[DFT-PBEsol] ordered AlP0.5As0.5 (P3m1), neutral missing aluminum atom (v_Al) (next to 1 As and 3 P), supercell of 36 atoms (remark: doubtful: the moment doesn't fit the electron count, so bands are partly filled on this k-mesh): total spin magnetic moment of the cell = 1.248 μ_B, largest single-site spin moment (m_max) = 0.103 μ_B
[DFT-PBEsol] MoW2N3 (P-6m2), selenium dopant on a nitrogen site (Se_N) (next to 6 W), +2% (0001) epitaxial strain, dopant fraction 1/12: energy of substitution = 4.24 eV
[r²SCAN+D3(BJ)-ATM] Sc2LaS4I (P4/mmm), neutral missing scandium atom (v_Sc), 32 atoms per supercell, pure elements as reference (remark: doubtful: it includes the strain energy of another functional's geometry): E_f = 8.33 eV
[DFT-PBE] ordered Hf0.5Ti0.5N (P4/mmm), (110)-oriented surface, slab thickness = 4.4 Å (remark: doubtful: it includes the strain energy of another functional's geometry): surface energy γ = 1.42 J m-2
[r²SCANh] cuprite-type silver oxide: theoretical width of the largest electronic gap close to EF = 1.119 eV, theoretical E_gap (HOMO-LUMO) = 1.119 eV; vs observed: band gap 1.2 eV (approximate value)
[DFT-r2SCAN] InKS2 (R-3m), (11-20)-oriented surface, slab thickness = 7.8 Å: average nearest-neighbor distance = 2.679 Å, film thickness measured between the outermost atomic centers = 7.193 Å, separation of the closest pair of atoms = 2.489 Å
[DFT-PBE] ordered AlP0.6As0.4 (R3m), (11-20)-oriented surface, slab thickness = 3.9 Å: EA = 3.82 eV
[DFT-PBEsol] MoW6Ta (R-3m), neutral molybdenum on the tungsten site (Mo_W) (next to 3 Mo, 1 Ta and 4 W), supercell of 32 atoms: DOS within ~0.4 eV of EF = 0.404 states/eV per atom
[PBE+D3(BJ)] WSSe (R3m), sheet, 2 layers: theoretical lowest direct band-gap energy E_dir = 1.256 eV; vs observed: WSSe (alloy, P63/mmc): optical gap 1.77 eV (1 layer, micro-photoluminescence peak)
[HSE06@PBE] quartz-type germanium dioxide, (0001)-oriented surface, slab thickness = 7.6 Å: theoretical lowest direct band-gap energy E_dir = 4.679 eV; vs observed: bulk GeO2 (hexagonal, quartz type, P3121): band gap 6.6 eV
[rVV10] PbBr2 (lead bromide) (R-3m): cell volume per atom = 35.7 Å3/atom; vs observed: PbBr2 (Pnma): volume 30.34 Å³/atom (diffraction)
[DFT-PBEsol] CoCu2 (I4/mmm), (001) surface, 5.5 Å film: magnetic moment = 0.56 μB/atom
[DFT-PBEsol] SiC (Cm): a = 16.17 Å, cell length b = 3.085 Å, lattice parameter c = 5.430 Å, conventional unit-cell parameter β = 109.2 °
[DFT-r2SCAN] TiGeSi (Fdd2): cell volume per atom = 14.9 Å3/atom
[vdW-DF] ordered SnS1.75Se0.25 (R3m): theoretical width of the largest electronic gap close to EF = 0.841 eV, theoretical E_gap (HOMO-LUMO) = 0.841 eV
[GFN1-xTB (tight binding)] fcc palladium, neutral palladium self-interstitial (Pd_i), 27 atoms per supercell, pure elements as reference: E_f = 3.53 eV